DFT results

Calculations on PtFe3SiS2 (R-3m) with PBEsol yield a volume of 13.6 Å³/atom.
With PBEsol, we obtain for Ni4CuSn5 (P4/m) a D(E) averaged from about 0.2 eV below to about 0.2 eV above E_F of 0.552 states/eV per atom.
Calculations on hexagonal BaVSe3 (P63/mmc) with PBE yield an a of 7.012 Å, a lattice constant c of 5.980 Å, a mass density of 5.546 g cm⁻³, an average nearest-neighbour interatomic distance of 2.715 Å, a minimum first-shell coordination distance d_min of V of 2.517 Å and a distance from vanadium to the furthest atom in its first coordination sphere of 2.517 Å. Measurements on it find a = 6.999, c = 5.862 Å (diffraction).
With PBEsol, we obtain for SiPb (I-4m2) a volume of 24.3 Å³/atom.
Calculations on trigonal Pt2Al3 (P-3m1) (external pressure of 10 GPa) with WC yield a D(E) averaged from about 0.2 eV below to about 0.2 eV above E_F of 0.167 states/eV per atom.
With SevenNet-0 (machine-learned potential), we obtain for tetragonal PrNi2B2C (I4/mmm) ((110) in-plane biaxial strain of +2.4%, no out-of-plane cell relaxation) a strain-induced change in total energy of 15.91 meV atom⁻¹ and a mean in-plane stress σ_∥ (positive = tensile) of 8.765 GPa.
With r2SCAN, we obtain for columbite TiO2 (-0.5% [001] uniaxial strain) a theoretical VBM–CBM gap of 3.07 eV. As measured, TiO2 (Pbcn) has a band gap of 3.18 eV (powder, nanostructure, valence-loss EELS and UV-VIS diffuse reflectance).
Calculations on monoclinic Hf3NbO8 (P2/m) with LAK (remark: doubtful: it includes the strain energy of another functional's geometry) yield a formation energy per atom of -3.63 eV/atom.
Calculations on Mg2SnTiO6 (Pmm2) with MACE-MPA-0 (machine-learned potential) (remark: without LO-TO splitting) yield an ω_max(Γ) of 860 1/cm.
With r2SCAN, we obtain for trigonal MgCdHgSe3 (P3m1) ((11-20) in-plane biaxial strain of +1.6%, no out-of-plane cell relaxation) a theoretical VBM–CBM gap of 0.55 eV.
Calculations on monoclinic AgAlS2 (Pm) with PBEsol yield an average S-site bond length (4 nearest neighbors) of 2.453 Å.
With PBE, we obtain for orthorhombic RhCo2Ni (Pmm2) a D(E) averaged from about 0.2 eV below to about 0.2 eV above E_F of 1.015 states/eV per atom, an average Fermi velocity of 2.700 10⁵ m/s, a spin polarisation near the Fermi level of -42.57 % and a highest spin moment of any atom of 1.885 Bohr magnetons.
With vdW-DF2, we obtain for tetragonal Ba2InNbO6 (P4/mmm) a harmonic average of the effective mass of holes over crystal directions of 0.671 m_e.
With r2SCAN, we obtain for BaAg2TiSe4 (I222) (+2% biaxial strain in the (001) plane) a theoretical VBM–CBM gap of 0.32 eV.
With PBEsol, we obtain for cubic HfTa2 (Fd-3m) (lattice fixed to that of HfV2) an average nearest-neighbour interatomic distance of 2.698 Å and an average Ta-site bond length (6 nearest neighbors) of 2.551 Å.
Calculations on Ga3AlO6 (Cm) (+3% biaxial strain in the (001) plane) with LDA yield a theoretical lowest direct band-gap energy E_dir of 2.360 eV. When Al0.5Ga1.5O3 (alloy, monoclinic beta, C2/m) is measured, the band gap is 5.15 eV (film, XPS energy loss onset).
Calculations on cubic Cr6CdGe (Pm-3) (biaxially strained by -0.8% in the (001) plane) with PBEsol yield a mass density of 8.401 g cm⁻³, an average nearest-neighbour interatomic distance of 2.220 Å, a minimum first-shell coordination distance d_min of Cr of 2.082 Å, a distance from chromium to the furthest atom in its first coordination sphere of 2.116 Å and a strain perpendicular to the (001) plane of 0.528 %.
Calculations on orthorhombic TaNb2CN2 (Immm) (biaxially strained by -1.5% in the (001) plane) with PBEsol yield a distance from tantalum to the furthest atom in its first coordination sphere of 2.198 Å and a strain perpendicular to the (001) plane of 1.295 %.
Calculations on orthorhombic K2BiNbO6 (Pmm2) with MACE-MPA-0 (machine-learned potential) (remark: without LO-TO splitting) yield an ω_max(Γ) of 666 1/cm.
Calculations on a sheet of BiSb3Te6 with LDA yield an ionisation energy of 5.23 eV.
Calculations on ScTaO4 (P-4m2) with SevenNet-l3i5 (machine-learned potential) yield a volume of 10.8 Å³/atom.
Calculations on marcasite-type CoAs2 with LDA yield a volume of 15.0 Å³/atom. As measured, CoAs2 (P21/c) has a volume of 15.42 Å³/atom (diffraction).
With RPBE, we obtain for rhombohedral ScInAl2O6 (R3) a harmonic average of the effective mass of holes over crystal directions of 2.259 m_e.
Calculations on rhombohedral LiNbCl6 (R-3) with PET-OMat-S (machine-learned potential) yield a volume of 25.9 Å³/atom.
With SevenNet-0 (machine-learned potential), we obtain for Mg6S5Se (P3m1) a volume of 23.7 Å³/atom.
Calculations on tetragonal Pb2ZrSnO6 (I4mm) with PBEsol yield a volume of 14.0 Å³/atom.
Calculations on Cd4P6ICl (C2) (-1.6% biaxial strain in the (010) plane) with CHGNet 0.3.0 (machine-learned potential) yield a strain-induced change in total energy of 0.953 meV atom⁻¹ and a mean in-plane stress σ_∥ (positive = tensile) of -0.405 GPa.
Calculations on orthorhombic Al3B5N8 (Amm2) with r²SCAN+D3(BJ) yield a distance from boron to the furthest atom in its first coordination sphere of 1.521 Å.
Calculations on kyanite (Al2SiO5) (P-1) with HSE06+D4 yield a theoretical VBM–CBM gap of 7.60 eV. Experiment gives it a band gap of 9.4 eV (kyanite, 300 K, normal-incidence specular reflectance).
With PBEsol, we obtain for NaScO2 (I41/amd) a static dielectric constant of 41.5.
With PBEsol, we obtain for monoclinic BaCaMg4As4 (P2/m) (remark: without LO-TO splitting) an ω_max(Γ) of 304 1/cm.
Calculations on α-Al2O3 (R-3c) with PBE yield a volume of 8.8 Å³/atom. Experiment gives it a volume of 8.53 Å³/atom (diffraction).